ScNb3Mo2N6(10-10) slab [P-6] by r²SCAN → surface energy 2.86 J/m2
BiSbO4 [P-1] by r²SCAN → volume 13.4 Å³/atom; vs experiment: BiSbO4 (C2/c): volume = 12.86 Å³/atom (293 K, diffraction)
Ni3Al2Si3(11-20) slab [R3m], spin polarization neglected by r²SCAN → work function 4.89 eV
BaAl2Si3S10 [P4/mcc] by r²SCAN+rVV10 → bulk modulus 21 GPa
TiCoGe(110) slab [F-43m] by r²SCAN → surface energy 1.83 J/m2
LaNbO3(101) slab [Pnma] by r²SCAN → work function 2.62 eV
HgIn2GeN4 [I-42m] by r²SCAN → bulk modulus 147 GPa
CoGaAl [Pnma] by r²SCAN → volume 14.7 Å³/atom
NbInAl2(001) slab [I4/mmm] by GGA-PBEsol → surface energy 1.72 J/m2
Ti7Al13(113) slab [P4/mmm] by r²SCAN → surface energy 1.58 J/m2
TaNb11Si11B(110) slab [Imm2] by r²SCAN → surface energy 1.63 J/m2
SrPd4Al(110) slab [P4/mmm] by r²SCAN → surface energy 1.08 J/m2
paralstonite Ba0.5Ca0.5CO3 by r²SCAN → shear modulus 28 GPa, Young's modulus 74 GPa
Sc4Zr3Ta4C8 [C2/m] by the RPA on the rivals' mixture (on r²SCAN's orbitals) → energy above the rivals' mixture by the RPA 102 meV per atom
CuFeS2 [P-4m2] by r²SCAN → energy of formation -0.54 eV/atom; vs experiment: CuFeS2 (tetragonal, I-42d): formation enthalpy = -190.4 kJ/mol (298 K)
Pr2O2(CN2) [P-3m1] by r²SCAN → bulk modulus 113 GPa
PtIn(31-1) slab [C2/m] by r²SCAN → surface energy 1.15 J/m2
PbTi(PO4)2 [C2/c] by r²SCAN → calculated band gap 3.08 eV
ZrReSi(10-10) slab [P-62m] by r²SCAN → surface energy 2.90 J/m2
YCu2 [P6/mmm] by r²SCAN → energy of formation -0.24 eV/atom
CsKAgNbS4 [C2/c], gap: HSE06, wavelength: 589, thickness: 500 by r²SCAN with independent particles and HSE06's gap, at long wavelengths → long-wave refractive index by independent particles 2.16, long-wave birefringence by independent particles 0.120
TiTa4N5 [R-3m] by r²SCAN → volume 10.5 Å³/atom
BaO [F-43m] by r²SCAN → energy above competing phases 95 meV/atom
ordered K0.5Na0.5GaO2 [C2], Zn replacing Ga by derived from HSE06, and from the study of a defect (r²SCAN, against HSE06's band edges, with one trapped carrier's self-interaction removed) → distance of the dopant's acceptor level from the nearer band edge 1.80 eV